First-principles data

Task: estimate the PBEsol result for Zn6SSe2Te3 [Pm] (-3% biaxial strain in the (001) plane).
Answer: unit-cell parameter a 6.893 angstrom, b-axis length 3.992 angstrom, cell length c 10.24 angstrom, ρ_calc 5.687 g cm⁻³, avg. NN distance rNN 2.421 angstrom and distance from tellurium to the closest atom in its first coordination shell 2.550 angstrom

Task: estimate the PET-OMAD-S (machine-learned potential) result for Cd5S2SeTe2 [Cm].
Answer: V/N 29 Å3/atom

Task: estimate the SOGGA result for InGeSb [R3m].
Answer: V/N 25 Å3/atom

Q: What does r2SCAN+D3(BJ)-ATM give for ScKSnS4 [Imma]?
A: The formation energy per atom is -1.3 eV atom⁻¹.

Task: estimate the LDA result for perfluoropentacene [P2_1/c] (-1% biaxial strain parallel to (010)).
Answer: harmonic average of the effective mass of holes over crystal directions 3.245 m_e

Task: estimate the HSE06 result for CaCu2Te2 [P-3m1].
Answer: ρ_calc 5.780 g cm⁻³, avg. NN distance rNN 2.764 angstrom, unit-cell parameter a 4.391 angstrom, cell length c 7.268 angstrom and ⟨d⟩ from the Te site to its 4 NNs 2.669 angstrom

Task: estimate the PET-OMat-S (machine-learned potential) result for CrRu2 [C2/m] (+1.2% biaxial strain in the (001) plane).
Answer: strain energy per atom 5.264 meV atom⁻¹ and average of the two in-plane principal stresses (tension taken as positive) 5.315 GPa

In the lab, MgZnO2 (alloy, P63mc) shows a band gap of 4.5 eV (film).
Task: estimate the HSE06 result for MgZnO2 [P3m1].
Answer: calculated minimum direct band gap 3.519 eV

Task: estimate the r2SCAN result for CoPt12Rh3 [P4/mmm].
Answer: electronic DOS in a window of about ±0.4 eV centered on the Fermi energy 1.334 states/eV per atom, spin polarization near the Fermi level -2.12 % and maximum atom-resolved spin moment 2.263 Bohr magnetons

Task: estimate the vdW-DF-C09 result for cesium hexafluoroiridate(IV) [Fm-3m] (+3% biaxial strain parallel to (111)).
Answer: net magnetization 0.1 Bohr magnetons per atom

Task: estimate the EAM (force field) result for TiNi4Pt5 [P4/mmm].
Answer: lowest optical-branch frequency at the BZ center (negative for an imaginary mode) 37.79 1/cm

Task: estimate the LDA result for Sn3SeTe2 [I4/mmm] (uniaxial strain ε = +1.5% along [001]).
Answer: calculated band gap Eg 0.0 eV

Q: What does SevenNet-0 (machine-learned potential) give for BeAu2GeO4 [I-4] (remark: without LO-TO splitting)?
A: The highest phonon wavenumber at q = 0 (without LO–TO splitting) is 773 1/cm.

Q: What does HISS give for MgAt2 [I-42d]?
A: The C13 is 5.33 GPa, the C33 is 10.11 GPa, the C44 is 6.09 GPa, the isotropic Poisson ratio (VRH) is 0.226, the longitudinal wave velocity of the polycrystalline aggregate is 1.314 km/s and the transverse acoustic velocity vT in polycrystalline form is 0.782 km/s.

Task: estimate the PET-OMAD-S (machine-learned potential) result for CuSnSb2 [I-42d].
Answer: G_Hill 5.52 GPa, Young's modulus E in the Hill approximation 15.98 GPa, C11 53.94 GPa, C12 49.63 GPa, C13 50.02 GPa and C33 57.94 GPa

Task: estimate the PBEsol result for Cr2Ru3Ga [P4/mmm].
Answer: V/N 13 Å3/atom